Computed values

According to PBE, Ti substituting for Zr in AuBe5-type ZrNi5 in F-43m (1 in 4) has a largest local spin magnetic moment μ_spin of 0.234 μB.
According to HSE06, a 2D form of MnPS₃ in C2/m (1-layer-thick film) (remark: not the ground state) has a largest local spin magnetic moment μ_spin of 4.501 μB.
According to PBEsol, a 2D form of VCrBr₆ has a largest local spin magnetic moment μ_spin of 2.922 μB.
According to HSE06, Ni₂SbPS₆ in P31m has a largest local spin magnetic moment μ_spin of 1.168 μB.
At the PBE level, a neutral N monovacancy (site 3 of 6) in GaAlB₄N₆ in P3m1 (calculated in a cell of 48 atoms) shows a largest local spin magnetic moment μ_spin of 0.111 μB.
In the lab, Mn5O8 (C2/m) shows an ordered moment of 3.8 μB (for Mn, 9 K, neutron powder diffraction). At the PBE level, Mn5O8 in C2/m shows a largest local spin magnetic moment μ_spin of 3.574 μB.
According to r2SCAN, the (11-20) surface of CuCrS2 in R3m (5.2 Å film) has a largest local spin magnetic moment μ_spin of 3.319 μB.
At the LDA level, NiO₈ICl in R3 shows a largest local spin magnetic moment μ_spin of 1.530 μB.
According to PBEsol, the (110) Fe₂CoNi surface in P4/mmm (4.1 Å thick film) has a largest local spin magnetic moment μ_spin of 2.885 μB.
As measured, CaCu3Ti4O12 (Im-3) has an ordered moment of 1 μB (perovskite-like, powder, for Cu, neutron diffraction). According to PBE, A-site-ordered perovskite CaCu₃Ti₄O₁₂ has a largest local spin magnetic moment μ_spin of 0.557 μB.
When NaCrS2 (R-3m) is measured, the ordered moment is 3 μB (O3-type layered, rhombohedral, for Cr, quoted experimental value). At the SCAN level, O3-type NaCrS2 in R-3m shows a largest local spin magnetic moment μ_spin of 3.001 μB.
At the LDA level, As2FeAlO6 in R3m shows a largest local spin magnetic moment μ_spin of 4.101 μB.
According to HSE06, CdIrO₃ in Cmcm has a largest local spin magnetic moment μ_spin of 0.670 μB.
When MnS (α, Fm-3m) is measured, the ordered moment is 5 μB (for Mn, low temperature, neutron diffraction). At the PBE level, MnS in R3̄m shows a largest local spin magnetic moment μ_spin of 4.038 μB.
At the LDA+U level, FeAl₂F₉ in P3̄m1 shows a largest local spin magnetic moment μ_spin of 4.277 μB.
According to r2SCAN, a neutral N monovacancy (next to 3 Al and 1 Ga) in In₂GaAl₃N₆ in Cm (calculated in a cell of 36 atoms) has a largest local spin magnetic moment μ_spin of 0.057 μB.
At the PBE level, the (11-20) surface of CdMnTe2 in R3m (9.2 Å film) (remark: not the ground state) shows a largest local spin magnetic moment μ_spin of 4.319 μB.
According to rev-vdW-DF2, a 2D form of CrSiTe₃ in R3̄ (1-layer-thick film) has a largest local spin magnetic moment μ_spin of 3.024 μB.
When CoFe0.5Al0.5 (Pm-3m) is measured, the ordered moment is 2.68 μB (film, 10 nm, for Fe, 300 K, XMCD sum rules). At the LDA level, Co₂AlFe in P4/mmm shows a largest local spin magnetic moment μ_spin of 2.526 μB and an alloy formation enthalpy from the Pm3̄m parent compounds CoFe and CoAl of 13.04 meV per atom.
According to HSE06, a 2D form of FeBr₃ in R3̄ (2 monolayers) has a largest local spin magnetic moment μ_spin of 4.006 μB.
According to r2SCAN, a 2D form of V₂ClF₂Br₃ has a largest local spin magnetic moment μ_spin of 1.563 μB.
At the WC level, a neutral Al vacancy (site 2 of 2) in GaAl2BAs4 in Cm (32-atom cell) shows a largest local spin magnetic moment μ_spin of 0.413 μB.
According to PBEsol, a neutral Ge monovacancy (site 1 of 3) in Ge₃Si₃N₈ in Pm (calculated in a cell of 28 atoms) (remark: doubtful) has a largest local spin magnetic moment μ_spin of 0.391 μB.
According to PBE+U, MgNiO2 in R-3m has a largest local spin magnetic moment μ_spin of 1.719 μB.
At the HSE03 level, DyTaO₄ in P2/c (remark: not the ground state) shows a largest local spin magnetic moment μ_spin of 4.935 μB.
At the PBE level, a C atom occupying a N lattice site (next to 3 Al and 3 Y) in YInAlN₃ in P3m1 (1/12 substitution) shows a largest local spin magnetic moment μ_spin of 0.248 μB.
According to PBE, the (100) FeCoSi₂ surface in P2₁ (4.4 Å thick film) has a largest local spin magnetic moment μ_spin of 1.826 μB.
At the r2SCAN level, a Sn atom occupying a Sb lattice site in stibiocolumbite (SbNbO₄) (with 25% tin) (remark: doubtful) shows a largest local spin magnetic moment μ_spin of 0.109 μB.
At the r2SCAN level, a neutral Ti monovacancy in TiSiC₂ in R3m (calculated in a cell of 28 atoms) shows a largest local spin magnetic moment μ_spin of 0.394 μB.
According to r2SCAN, La3GdPt4Bi4 in P-43m has a largest local spin magnetic moment μ_spin of 7.054 μB.
At the LDA+U level, a sheet of FeOCl in Pmmn (1 layer) (remark: not the ground state) shows a largest local spin magnetic moment μ_spin of 4.213 μB.
At the PBEsol level, an O atom occupying a N lattice site in BN in Cmc2₁ (+1.6% biaxial strain in the (112̄0) plane, 1/16 doping) (remark: doubtful) shows a largest local spin magnetic moment μ_spin of 0.369 μB.